Computed values

According to PBEsol, Co<sub>2</sub>Cu<sub>4</sub>AgTi intermetallic [Pmm2, No. 25] has a density of 8.945 g/cm³, a mean distance to the nearest neighbour of 2.489 Å, a lattice constant a of 2.762 Å, a lattice constant b of 3.349 Å, a lattice constant c of 10.59 Å and a mean distance from the Ti site to its 12 nearest neighbours of 2.578 Å. Experiment gives WSe2 (P63/mmc) a smallest direct gap of 1.69 eV (as the energy of the A exciton, extrapolated to 0 K, by reflectance contrast spectroscopy, on a flake 20 nm thick). According to GFN1-xTB (tight binding), 2H-WSe2 [P63/mmc] (+1.12% shear strain between [11-20] and [1-100]) has a calculated smallest direct gap of 1.966 eV. At the rVV10 level, K<sub>2</sub>TeI<sub>6</sub> [R-3, No. 148] (remark: doubtful) shows a hole mass (harmonic mean over directions) of 1.270 m_e. At the PBEsol level, DyCuOSe [P4/nmm, No. 129] shows a volume of 15.9 Å³ per atom.